Volume: theory against experiment

α-Zr
- experiment: 23.28 Å³/atom (diffraction)
- calculated, PBE: 23.39 Å³/atom
- calculated, r2SCAN+SOC: 23.5 Å³/atom
- calculated, PBEsol: 22.47 Å³/atom
- calculated, HSE06: 23.49 Å³/atom
- calculated, LDA: 21.79 Å³/atom

Au3F8 (P21/c)
- experiment: 14.71 Å³/atom (diffraction)
- calculated, r2SCAN+D4: 14.42 Å³/atom
- calculated, r2SCAN+rVV10: 14 Å³/atom

AmOCl (P4/nmm)
- experiment: 18.08 Å³/atom (diffraction)
- calculated, PBEsol: 17.34 Å³/atom
- calculated, r2SCAN: 18.25 Å³/atom
- calculated, HSE06: 18.36 Å³/atom

Cu3CdTi4O12 (Im-3)
- experiment: 10.09 Å³/atom (diffraction)
- calculated, PBE0: 10.01 Å³/atom
- calculated, HSE06: 10.02 Å³/atom
- calculated, LDA: 9.68 Å³/atom
- calculated, PBE: 10.35 Å³/atom
- calculated, r2SCAN: 10.07 Å³/atom

SrAu2In2 (Pnma)
- experiment: 24.10 Å³/atom (273 K, diffraction)
- calculated, r2SCAN+rVV10: 24.34 Å³/atom
- calculated, r2SCAN: 24.8 Å³/atom
- calculated, r2SCANh: 24.69 Å³/atom
- calculated, PBEsol: 24.18 Å³/atom

Rb3Ge2Br7 (P21/c)
- experiment: 34.77 Å³/atom (diffraction)
- calculated, r2SCAN+rVV10: 33.63 Å³/atom

åkermanite-type Ba2CoGe2O7
- experiment: 16.32 Å³/atom (300 K, diffraction)
- calculated, HSE06: 16.38 Å³/atom
- calculated, PBE+U: 16.77 Å³/atom
- calculated, r2SCAN+U+rVV10: 16.14 Å³/atom
- calculated, r2SCAN: 16.3 Å³/atom
- calculated, r2SCAN+U: 16.35 Å³/atom

monoclinic SmPO4
- experiment: 11.76 Å³/atom (diffraction)
- experiment: 11.85 Å³/atom (diffraction)
- calculated, LDA: 11.38 Å³/atom
- calculated, PBE: 12.24 Å³/atom
- calculated, HSE06: 11.92 Å³/atom
- calculated, PBE0: 11.91 Å³/atom
- calculated, PBEsol: 11.76 Å³/atom